Q: What does r2SCAN+rVV10 give for CsSCN (cesium thiocyanate) (space group Pnma)?
A: The rigidity modulus μ of the isotropic aggregate is 5.99 GPa, the orientation-averaged Young's modulus is 16.0 GPa, the isotropic transverse contraction ratio is 0.338, the single-crystal elastic constant C11 is 21.1 GPa, the single-crystal elastic constant C12 is 8.6 GPa and the single-crystal elastic constant C13 is 18.0 GPa.

Task: estimate the MS2 result for Ca(OH)2 (calcium hydroxide) (space group P-3m1).
Answer: rigidity modulus μ of the isotropic aggregate 20.2 GPa, orientation-averaged Young's modulus 50.7 GPa, isotropic transverse contraction ratio 0.258, single-crystal elastic constant C11 104 GPa, single-crystal elastic constant C12 33.7 GPa and single-crystal elastic constant C13 10.0 GPa
In experiments on Ca(OH)2 (P-3m1), the shear modulus is 20.9 GPa (single crystal, Brillouin scattering), the Young's modulus is 52.2 GPa (single crystal, Brillouin scattering), the Poisson's ratio is 0.23 (single crystal, Brillouin scattering), the C11 is 102.8 GPa (single crystal, Brillouin scattering), the C12 is 32 GPa (portlandite, single crystal, Brillouin spectroscopy) and the C13 is 8.4 GPa (portlandite, single crystal, Brillouin spectroscopy).

Q: What does r2SCANh give for GdB6 (gadolinium hexaboride) (space group Pm-3m)?
A: The rigidity modulus μ of the isotropic aggregate is 106 GPa, the orientation-averaged Young's modulus is 266 GPa, the isotropic transverse contraction ratio is 0.258, the single-crystal elastic constant C11 is 495 GPa, the single-crystal elastic constant C12 is 26.6 GPa and the single-crystal elastic constant C13 is 26.6 GPa.
In experiments on GdB6 (Pm-3m), the Young's modulus is 209 GPa (polycrystal, 96.7% dense), the C11 is 467 GPa (single crystal, 200 K, ultrasonic) and the C12 is 51 GPa (single crystal, 200 K, ultrasonic).

Q: What does BLYP give for wurtzite cadmium sulfide (space group P6_3mc)?
A: The rigidity modulus μ of the isotropic aggregate is 17.6 GPa, the orientation-averaged Young's modulus is 46.9 GPa, the isotropic transverse contraction ratio is 0.331, the single-crystal elastic constant C11 is 71.3 GPa, the single-crystal elastic constant C12 is 37.2 GPa and the single-crystal elastic constant C13 is 29.9 GPa.
As measured, it has a shear modulus of 15 GPa (hexagonal, 293 K, polycrystal average from single-crystal data), a Young's modulus of 45 GPa, a Poisson's ratio of 0.38, a C11 of 86.5 GPa (greenockite, single crystal, 298 K), a C12 of 50.4 GPa (single crystal, 298 K) and a C13 of 46.2 GPa (hexagonal, single crystal, constant electric field).

Task: estimate the vdW-DF2 result for hexagonal rhenium diboride.
Answer: rigidity modulus μ of the isotropic aggregate 246 GPa, orientation-averaged Young's modulus 580 GPa, isotropic transverse contraction ratio 0.178, single-crystal elastic constant C11 584 GPa, single-crystal elastic constant C12 122 GPa and single-crystal elastic constant C13 105 GPa
When it is measured, the shear modulus is 276 GPa (polycrystal, 300 K, resonant ultrasound spectroscopy), the Young's modulus is 661 GPa (hexagonal ReB2 type, 295 K, resonant ultrasound spectroscopy), the Poisson's ratio is 0.163 (polycrystal, 300 K, resonant ultrasound spectroscopy), the C11 is 674 GPa (hexagonal ReB2 type, 295 K, resonant ultrasound spectroscopy), the C12 is 192 GPa (hexagonal ReB2 type, 295 K, resonant ultrasound spectroscopy) and the C13 is 185 GPa (295 K, resonant ultrasound spectroscopy).

Q: What does r2SCAN+D4 give for CeOs4P12 (space group Im-3)?
A: The rigidity modulus μ of the isotropic aggregate is 133 GPa, the orientation-averaged Young's modulus is 325 GPa, the isotropic transverse contraction ratio is 0.220, the single-crystal elastic constant C11 is 375 GPa, the single-crystal elastic constant C12 is 102 GPa and the single-crystal elastic constant C13 is 102 GPa.

Q: What does optB86b-vdW give for LaB6 (lanthanum hexaboride) (space group Pm-3m)?
A: The rigidity modulus μ of the isotropic aggregate is 131 GPa, the orientation-averaged Young's modulus is 314 GPa, the isotropic transverse contraction ratio is 0.203, the single-crystal elastic constant C11 is 475 GPa, the single-crystal elastic constant C12 is 27.5 GPa and the single-crystal elastic constant C13 is 27.5 GPa.
As measured, it has a Young's modulus of 479 GPa (298 K), a Poisson's ratio of 0.2, a C11 of 453.3 GPa (single crystal, 300 K, sound velocity) and a C12 of 18 GPa (single crystal, 200 K, ultrasonic).

Task: estimate the r2SCAN+D3 result for CeCu2Si2 (space group I4/mmm).
Answer: rigidity modulus μ of the isotropic aggregate 81.8 GPa, orientation-averaged Young's modulus 200 GPa, isotropic transverse contraction ratio 0.221, single-crystal elastic constant C11 226 GPa, single-crystal elastic constant C12 50.1 GPa and single-crystal elastic constant C13 79.0 GPa

Task: estimate the revTPSS result for BeTe (space group F-43m).
Answer: rigidity modulus μ of the isotropic aggregate 40.3 GPa, orientation-averaged Young's modulus 97.8 GPa, isotropic transverse contraction ratio 0.215, single-crystal elastic constant C11 96.1 GPa, single-crystal elastic constant C12 37.7 GPa and single-crystal elastic constant C13 37.7 GPa
In experiments on BeTe (F-43m), the C11 is 89 GPa (film, Raman frequencies of folded acoustic phonons).

Q: What does RPBE give for CsTi3Bi5 (space group P6/mmm)?
A: The rigidity modulus μ of the isotropic aggregate is 9.77 GPa, the orientation-averaged Young's modulus is 25.0 GPa, the isotropic transverse contraction ratio is 0.282, the single-crystal elastic constant C11 is 64.1 GPa, the single-crystal elastic constant C12 is 26.2 GPa and the single-crystal elastic constant C13 is 7.0 GPa.

Q: What does LAK give for HfGeO4 (hafnium germanate) (space group I4_1/a)?
A: The rigidity modulus μ of the isotropic aggregate is 103 GPa, the orientation-averaged Young's modulus is 269 GPa, the isotropic transverse contraction ratio is 0.309, the single-crystal elastic constant C11 is 450 GPa, the single-crystal elastic constant C12 is 179 GPa and the single-crystal elastic constant C13 is 142 GPa.

Q: What does optB86b-vdW give for gamma-TiAl (space group P4/mmm)?
A: The rigidity modulus μ of the isotropic aggregate is 70.7 GPa, the orientation-averaged Young's modulus is 177 GPa, the isotropic transverse contraction ratio is 0.250, the single-crystal elastic constant C11 is 207 GPa, the single-crystal elastic constant C12 is 61.0 GPa and the single-crystal elastic constant C13 is 88.1 GPa.
Experimentally, TiAl (L1_0, P4/mmm) has a Young's modulus of 173 GPa (298 K). Experimentally, TiAl (γ, P4/mmm) has a shear modulus of 75.7 GPa (298 K) and a Poisson's ratio of 0.238.

Q: What does hybrid DFT (HSE06) give for CdSb (space group Pbca)?
A: The rigidity modulus μ of the isotropic aggregate is 22.5 GPa, the orientation-averaged Young's modulus is 57.8 GPa, the isotropic transverse contraction ratio is 0.285, the single-crystal elastic constant C11 is 69.2 GPa, the single-crystal elastic constant C12 is 32.9 GPa and the single-crystal elastic constant C13 is 26.3 GPa.

Task: estimate the LAK result for half-Heusler zirconium nickel tin (space group F-43m).
Answer: rigidity modulus μ of the isotropic aggregate 76.4 GPa, orientation-averaged Young's modulus 189 GPa, isotropic transverse contraction ratio 0.235, single-crystal elastic constant C11 239 GPa, single-crystal elastic constant C12 58.8 GPa and single-crystal elastic constant C13 58.8 GPa
As measured, it has a shear modulus of 75.1 GPa (half-Heusler, isotropic polycrystal, printed as c44, RUS), a Young's modulus of 187.7 GPa (half-Heusler, polycrystal, hot-pressed, RUS) and a Poisson's ratio of 0.249 (half-Heusler, polycrystal, RUS).

Q: What does DFT (r2SCAN) give for TlCl (thallium chloride) (space group Pm-3m)?
A: The rigidity modulus μ of the isotropic aggregate is 11.2 GPa, the orientation-averaged Young's modulus is 29.7 GPa, the isotropic transverse contraction ratio is 0.324, the single-crystal elastic constant C11 is 47.2 GPa, the single-crystal elastic constant C12 is 18.6 GPa and the single-crystal elastic constant C13 is 18.6 GPa.
Experiment gives it a shear modulus of 9.2 GPa, a Young's modulus of 25 GPa, a Poisson's ratio of 0.33, a C11 of 40.1 GPa (single crystal) and a C12 of 15.3 GPa (single crystal).

Q: What does B3LYP give for LaPO4 (space group P21/c)?
A: The rigidity modulus μ of the isotropic aggregate is 49.8 GPa, the orientation-averaged Young's modulus is 129 GPa, the isotropic transverse contraction ratio is 0.298, the single-crystal elastic constant C11 is 229 GPa, the single-crystal elastic constant C12 is 70.4 GPa and the single-crystal elastic constant C13 is 69.3 GPa.
When it is measured, the shear modulus is 52 GPa (monazite), the Young's modulus is 133 GPa (polycrystal) and the Poisson's ratio is 0.28 (monazite).

Task: estimate the optB86b-vdW result for NaLiHSiB3O8 (space group P21/c).
Answer: rigidity modulus μ of the isotropic aggregate 36.3 GPa, orientation-averaged Young's modulus 90.1 GPa, isotropic transverse contraction ratio 0.241, single-crystal elastic constant C11 123 GPa, single-crystal elastic constant C12 30.7 GPa and single-crystal elastic constant C13 13.8 GPa

Q: What does OFR2 give for Mo2Zr Laves phase?
A: The rigidity modulus μ of the isotropic aggregate is 63.7 GPa, the orientation-averaged Young's modulus is 173 GPa, the isotropic transverse contraction ratio is 0.357, the single-crystal elastic constant C11 is 275 GPa, the single-crystal elastic constant C12 is 164 GPa and the single-crystal elastic constant C13 is 164 GPa.
As measured, it has a shear modulus of 66.1 GPa (C15 Laves, polycrystal, corrected for porosity, sample contains 5% Mo, pulse-echo ultrasound).

Task: estimate the revTPSS result for zinc-blende HgSe (space group F-43m).
Answer: rigidity modulus μ of the isotropic aggregate 12.9 GPa, orientation-averaged Young's modulus 35.4 GPa, isotropic transverse contraction ratio 0.372, single-crystal elastic constant C11 54.8 GPa, single-crystal elastic constant C12 41.5 GPa and single-crystal elastic constant C13 41.5 GPa
Experimentally, it has a shear modulus of 14.8 GPa (isotropic average of measured elastic constants), a Poisson's ratio of 0.361 (isotropic average of measured elastic constants), a C11 of 61 GPa (300 K) and a C12 of 51.9 GPa.

Task: estimate the DFT (LDA) result for B20 cobalt monosilicide (space group P2_13).
Answer: rigidity modulus μ of the isotropic aggregate 133 GPa, orientation-averaged Young's modulus 341 GPa, isotropic transverse contraction ratio 0.278, single-crystal elastic constant C11 427 GPa, single-crystal elastic constant C12 170 GPa and single-crystal elastic constant C13 170 GPa
In experiments on it, the C11 is 345.3 GPa (single crystal, 300 K) and the C12 is 131.3 GPa (single crystal, 300 K).

Q: What does r2SCAN+D3 give for filled skutterudite Fe4CeP12?
A: The rigidity modulus μ of the isotropic aggregate is 150 GPa, the orientation-averaged Young's modulus is 351 GPa, the isotropic transverse contraction ratio is 0.167, the single-crystal elastic constant C11 is 390 GPa, the single-crystal elastic constant C12 is 68.3 GPa and the single-crystal elastic constant C13 is 68.3 GPa.

Task: estimate the revTPSS result for Co3Al2Si3O12 (space group Ia-3d).
Answer: rigidity modulus μ of the isotropic aggregate 90.5 GPa, orientation-averaged Young's modulus 233 GPa, isotropic transverse contraction ratio 0.285, single-crystal elastic constant C11 304 GPa, single-crystal elastic constant C12 119 GPa and single-crystal elastic constant C13 119 GPa

Q: What does PBE+D3 give for defect stannite In2HgTe4?
A: The rigidity modulus μ of the isotropic aggregate is 14.6 GPa, the orientation-averaged Young's modulus is 37.6 GPa, the isotropic transverse contraction ratio is 0.286, the single-crystal elastic constant C11 is 42.0 GPa, the single-crystal elastic constant C12 is 27.4 GPa and the single-crystal elastic constant C13 is 21.7 GPa.
In the lab, it shows a C11 of 43.1 GPa (defect stannite, single crystal, 77 K, ultrasonic), a C12 of 25.4 GPa (defect stannite, single crystal, 77 K or room temperature, ultrasonic pulse superposition) and a C13 of 21.8 GPa (defect stannite, single crystal, 77 K, ultrasonic).

Q: What does MS2 give for RhSb3 (rhodium triantimonide) (space group Im-3)?
A: The rigidity modulus μ of the isotropic aggregate is 58.0 GPa, the orientation-averaged Young's modulus is 146 GPa, the isotropic transverse contraction ratio is 0.257, the single-crystal elastic constant C11 is 195 GPa, the single-crystal elastic constant C12 is 52.2 GPa and the single-crystal elastic constant C13 is 52.2 GPa.

Q: What does rev-vdW-DF2 give for galaxite (manganese aluminate)?
A: The rigidity modulus μ of the isotropic aggregate is 76.1 GPa, the orientation-averaged Young's modulus is 201 GPa, the isotropic transverse contraction ratio is 0.320, the single-crystal elastic constant C11 is 262 GPa, the single-crystal elastic constant C12 is 148 GPa and the single-crystal elastic constant C13 is 148 GPa.
Experiment gives it a shear modulus of 88.7 GPa (single crystal, Brillouin scattering), a C11 of 271.3 GPa (single crystal, Brillouin scattering) and a C12 of 164.8 GPa (single crystal, Brillouin scattering).

Q: What does PBE+D3 give for hcp scandium?
A: The rigidity modulus μ of the isotropic aggregate is 35.1 GPa, the orientation-averaged Young's modulus is 87.5 GPa, the isotropic transverse contraction ratio is 0.248, the single-crystal elastic constant C11 is 108 GPa, the single-crystal elastic constant C12 is 39.4 GPa and the single-crystal elastic constant C13 is 29.1 GPa.
When it is measured, the shear modulus is 30.6 GPa (single crystal, Hill average of measured single-crystal constants), the Young's modulus is 74.4 GPa (CRC handbook value), the Poisson's ratio is 0.279 (hcp, α, 298 K), the C11 is 99.3 GPa (α, hcp, 300 K), the C12 is 45.7 GPa (hcp, single crystal, 298 K) and the C13 is 29.4 GPa (hcp, single crystal, 298 K).

Q: What does vdW-DF3-opt2 give for cubic rubidium borohydride (space group F-43m)?
A: The rigidity modulus μ of the isotropic aggregate is 8.99 GPa, the orientation-averaged Young's modulus is 22.6 GPa, the isotropic transverse contraction ratio is 0.260, the single-crystal elastic constant C11 is 40.0 GPa, the single-crystal elastic constant C12 is 3.6 GPa and the single-crystal elastic constant C13 is 3.6 GPa.

Q: What does SCAN give for RuO2 (ruthenium dioxide) (space group Pa-3)?
A: The rigidity modulus μ of the isotropic aggregate is 158 GPa, the orientation-averaged Young's modulus is 398 GPa, the isotropic transverse contraction ratio is 0.259, the single-crystal elastic constant C11 is 452 GPa, the single-crystal elastic constant C12 is 186 GPa and the single-crystal elastic constant C13 is 186 GPa.

Task: estimate the HSE06+D3 result for rutile manganese(II) fluoride (remark: D3 may have made this false).
Answer: rigidity modulus μ of the isotropic aggregate 30.2 GPa, orientation-averaged Young's modulus 82.1 GPa, isotropic transverse contraction ratio 0.358, single-crystal elastic constant C11 109 GPa, single-crystal elastic constant C12 89.7 GPa and single-crystal elastic constant C13 77.5 GPa
In experiments on it, the shear modulus is 30 GPa (single crystal, Voigt-Reuss-Hill average of measured single-crystal constants), the Poisson's ratio is 0.349 (rutile, 293 K, Hill average of single-crystal constants, pulse ultrasonic), the C11 is 103 GPa (rutile, single crystal, ultrasonic light diffraction), the C12 is 82 GPa (single crystal, 200 K, ultrasonic velocity) and the C13 is 71 GPa (rutile, single crystal, resonance frequency).

Task: estimate the optB86b-vdW result for Ru4LaSb12 (space group Im-3).
Answer: rigidity modulus μ of the isotropic aggregate 51.1 GPa, orientation-averaged Young's modulus 131 GPa, isotropic transverse contraction ratio 0.281, single-crystal elastic constant C11 199 GPa, single-crystal elastic constant C12 50.2 GPa and single-crystal elastic constant C13 50.2 GPa
Experimentally, it has a C11 of 167.6 GPa (single crystal, 77 K, ultrasound).

Task: estimate the DFT (r2SCAN) result for delta-molybdenum mononitride (space group P6_3mc).
Answer: rigidity modulus μ of the isotropic aggregate 202 GPa, orientation-averaged Young's modulus 510 GPa, isotropic transverse contraction ratio 0.263, single-crystal elastic constant C11 550 GPa, single-crystal elastic constant C12 250 GPa and single-crystal elastic constant C13 224 GPa
When it is measured, the shear modulus is 190 GPa (ultrasonic sound velocities).

Task: estimate the r2SCAN+D3 result for antifluorite Na2S (space group Fm-3m).
Answer: rigidity modulus μ of the isotropic aggregate 20.3 GPa, orientation-averaged Young's modulus 50.6 GPa, isotropic transverse contraction ratio 0.243, single-crystal elastic constant C11 60.1 GPa, single-crystal elastic constant C12 19.2 GPa and single-crystal elastic constant C13 19.2 GPa
When it is measured, the C11 is 81.4 GPa (antifluorite) and the C12 is 33.4 GPa (antifluorite).